Calculated properties

With PET-MAD-S 1.6 (machine-learned potential), we obtain for InAlNSb (R3m) (-0.75% uniaxial strain along [1-100]) a volume of 21.5 Å³ per atom.
With PET-MAD-S 1.6 (machine-learned potential), we obtain for GaN<sub>7</sub>Sc<sub>6</sub> (No. 71) (+1% biaxial strain in the (100) plane) a volume of 11.2 Å³ per atom.
With PBE, we obtain for PS<sub>3</sub>Y<sub>4</sub> (No. 221) a volume of 21.5 Å³ per atom.
With LDA, we obtain for Al<sub>3</sub>As<sub>2</sub>GaSb<sub>2</sub> (No. 35) a volume of 25.2 Å³ per atom.
With r2SCAN+D3(BJ), we obtain for beryllium chloride (BeCl<sub>2</sub>) (No. 164) a volume of 17.2 Å³ per atom. Experimentally, BeCl2 (Ibam) has a volume of 22.58 Å³/atom (diffraction).
With SevenNet-0 (machine-learned potential), we obtain for MoW<sub>3</sub> (No. 10) a volume of 16.2 Å³ per atom.
With MACE-MPA-0 (machine-learned potential), we obtain for GaHf<sub>6</sub>Pb (No. 200) a volume of 21.3 Å³ per atom.
Calculations on Sc2GeSiO7 (Cm) with LDA yield a volume of 11.6 Å³ per atom.
Calculations on CNTaW (No. 6) with SevenNet-0 (machine-learned potential) yield a volume of 11.0 Å³ per atom.
Calculations on CuMg<sub>2</sub> (No. 180) (+1% uniaxial strain along [1-100]) with PBEsol yield a volume of 17.7 Å³ per atom. When unstrained CuMg2 (Fddd) is measured, the volume is 18.22 Å³/atom (diffraction).
Calculations on AlGa<sub>5</sub>N<sub>5</sub>P (No. 8) (+0.5% uniaxial strain along [010]) with PBE yield a volume of 12.9 Å³ per atom.
With PET-MAD-S 1.6 (machine-learned potential), we obtain for beta-hafnium (at 2 GPa) a volume of 21.6 Å³ per atom. In the lab, Hf (P63/mmc) at ambient pressure shows a volume of 22.38 Å³/atom (diffraction).